{"formula": "Mg5Ni6Si", "sg": "Immm", "xc": "DFT-r2SCAN", "spectral width of the indefinite-permittivity range [eV]": 0.00, "average interband ε₂ between 800 and 2500 nm": 22}
{"formula": "Ca2Ag6Sn", "sg": "C2/m", "xc": "DFT-r2SCAN", "imaginary part of the dielectric constant due to interband transitions at 0.5 eV": 66, "imaginary part of the dielectric constant due to interband transitions at 0.75 eV": 42, "imaginary part of the dielectric constant due to interband transitions at 1 eV": 50, "imaginary part of the dielectric constant due to interband transitions at 1.25 eV": 38, "imaginary part of the dielectric constant due to interband transitions at 1.5 eV": 29, "imaginary part of the dielectric constant due to interband transitions at 2 eV": 15}
{"formula": "GaMoHf", "sg": "No. 74", "xc": "DFT-r2SCAN", "spectral width of the indefinite-permittivity range [eV]": 0.00, "average interband ε₂ between 800 and 2500 nm": 34}
{"formula": "Au3Pd2Ca", "sg": "No. 191", "xc": "DFT-r2SCAN", "L* (CIELAB colour)": 77, "colour parameter a*": 4, "yellowness (b*)": 1, "chroma C*": 4}
{"formula": "YCu2In", "sg": "P63/mmc", "xc": "DFT-r2SCAN", "unscreened plasma frequency [eV]": 4.67, "square root of the mean-square Fermi velocity [×10⁵ m/s]": 5.06, "ρ0λ product [×10⁻¹⁶ Ω m²]": 12.6, "minimum plasma frequency [eV]": 4.30, "largest intraband plasma frequency [eV]": 4.85, "figure of merit ρλ along the optimal transport axis [×10⁻¹⁶ Ω m²]": 12.2}
{"formula": "NbAl", "sg": "P4/mmm", "xc": "DFT-r2SCAN", "E_f [eV atom⁻¹]": -0.3}
{"formula": "Ru3UCs2O12", "sg": "No. 166", "xc": "DFT-r2SCAN", "V/N [Å3/atom]": 16}
{"formula": "manganese chromate", "sg": "No. 63", "xc": "r2SCAN+U", "V/N [Å3/atom]": 13, "experimental value": "volume 12.84 Å³/atom (298 K, diffraction)"}
{"formula": "PdCuSb4", "sg": "P21/c", "xc": "DFT-r2SCAN", "unscreened plasma frequency [eV]": 4.31, "square root of the mean-square Fermi velocity [×10⁵ m/s]": 5.73, "ρ0λ product [×10⁻¹⁶ Ω m²]": 16.2, "minimum plasma frequency [eV]": 4.15, "largest intraband plasma frequency [eV]": 4.40, "figure of merit ρλ along the optimal transport axis [×10⁻¹⁶ Ω m²]": 15.4}
{"formula": "TeSe", "sg": "Fddd", "xc": "r2SCAN+rVV10", "electron effective mass me* along the b direction [m₀]": 0.39, "me* along c [m₀]": 0.48, "me* along a [m₀]": 3.0}
{"formula": "Zn5Mg7", "sg": "No. 12", "xc": "DFT-r2SCAN", "mean Mg Bader volume [Å^3]": 7.8, "mean Zn Bader volume [Å^3]": 33.2}
{"formula": "LiSrEuTeO6", "sg": "Pc", "xc": "DFT-r2SCAN", "convex hull distance ΔE_hull [meV/atom]": 23, "cohesion energy [eV atom⁻¹]": 4.85, "crystallographic density Dx [g/cc]": 6.32, "E_form (SOC) [eV atom⁻¹]": -2.366}